{"compound": "hexagonal ordered Ge0.5Si0.5C", "space_group": "P-6m2", "system": "uniaxial [1-100] strain of -2%", "method": "PBE+D3", "volume [A^3/atom]": 15.4}
{"compound": "cubic W7Nb intermetallic", "space_group": "Pm-3", "method": "GGA-PBE", "volume [A^3/atom]": 16.7}
{"compound": "rhombohedral ZnSiN2", "space_group": "R-3m", "system": "(0001) plane strained biaxially by -0.8%", "method": "GGA-PBEsol", "volume [A^3/atom]": 8.4}
{"compound": "trigonal AgNiAl3 intermetallic", "space_group": "P3m1", "method": "PET-OMat-S (machine-learned potential)", "volume [A^3/atom]": 15.7}
{"compound": "tetragonal indium gallium aluminum phosphide InGa2AlP4", "space_group": "P-4m2", "method": "GFN1-xTB (tight binding)", "volume [A^3/atom]": 22.9}
{"compound": "rutile GeO2", "space_group": "P42/mnm", "system": "-3.6% biaxial strain in the (001) plane", "method": "GGA-PBE", "volume [A^3/atom]": 9.5, "experiment": "unstrained GeO2 (P42/mnm): volume 9.26 Å³/atom (diffraction)"}
{"compound": "tetragonal zirconium tantalum carbide ZrTaC2", "space_group": "P4/mmm", "system": "SL with (m, n) = (1, 1)", "method": "GGA-PBE", "volume [A^3/atom]": 12.0}
{"compound": "cubic ordered LaAs0.25P0.75", "space_group": "Pm-3m", "method": "PET-OMAD-S (machine-learned potential)", "volume [A^3/atom]": 27.5}
{"compound": "zincblende CdTe", "system": "at 2 GPa", "method": "r2SCAN+D4", "volume [A^3/atom]": 33.3, "experiment": "CdTe (F-43m) at ambient pressure: volume 34.01 Å³/atom (diffraction)"}
{"compound": "CsCl-type KBr", "method": "PET-OMAD-S (machine-learned potential)", "volume [A^3/atom]": 30.4, "experiment": "KBr (Fm-3m): volume 35.69 Å³/atom (diffraction)"}
{"compound": "AlBN2", "space_group": "P-4m2", "system": "-2% biaxial strain in the (110) plane", "method": "optB88-vdW", "volume [A^3/atom]": 8.0}
{"compound": "tetragonal InAl2PAs2", "space_group": "I-4m2", "method": "GGA-PBEsol", "volume [A^3/atom]": 23.6}
{"compound": "ε-ZrH2", "space_group": "I4/mmm", "system": "at 15 GPa", "method": "DFT-LDA", "volume [A^3/atom]": 8.0, "experiment": "ZrH2 (I4/mmm) at ambient pressure: volume 9.09 Å³/atom (diffraction)"}
{"compound": "K2Li2TeS", "space_group": "Imma", "method": "GGA-PBEsol", "volume [A^3/atom]": 25.4}
{"compound": "TiNbB", "space_group": "P3m1", "method": "GGA-PBE", "volume [A^3/atom]": 14.5}
{"compound": "tetragonal HfSiTe", "space_group": "P4/nmm", "method": "DFT-LDA", "volume [A^3/atom]": 20.3, "experiment": "volume 21.84 Å³/atom (diffraction)"}
{"compound": "tetragonal Pb2SnS2Se", "space_group": "I4/mmm", "system": "(001) plane strained biaxially by -0.75%", "method": "DFT-LDA", "volume [A^3/atom]": 24.5}
{"compound": "tetragonal AgRh intermetallic", "space_group": "P4/mmm", "method": "GGA-PBE", "volume [A^3/atom]": 16.0}
{"compound": "rutile MgF2", "space_group": "P4_2/mnm", "system": "uniaxial [001] strain of +2%", "method": "GGA-PBEsol", "volume [A^3/atom]": 11.1, "experiment": "unstrained MgF2 (P42/mnm): volume 10.88 Å³/atom (diffraction)"}
{"compound": "NaCl-type NaI", "method": "DFT-LDA", "volume [A^3/atom]": 30.8, "experiment": "volume 33.90 Å³/atom (diffraction)"}
{"compound": "trigonal calcium cadmium phosphide CaCd2P2", "space_group": "P-3m1", "method": "GGA-PBEsol", "volume [A^3/atom]": 21.7, "experiment": "volume 22.28 Å³/atom (diffraction)"}
{"compound": "tetragonal WNb3 intermetallic", "space_group": "P4/mmm", "method": "MACE-MPA-0 (machine-learned potential)", "volume [A^3/atom]": 17.7}
{"compound": "marcasite RuP2", "method": "PET-OMAD-S (machine-learned potential)", "volume [A^3/atom]": 14.3, "experiment": "volume 14.42 Å³/atom (diffraction)"}
{"compound": "B20 ReSi", "method": "GGA-PBEsol", "volume [A^3/atom]": 13.5, "experiment": "volume 13.61 Å³/atom (diffraction)"}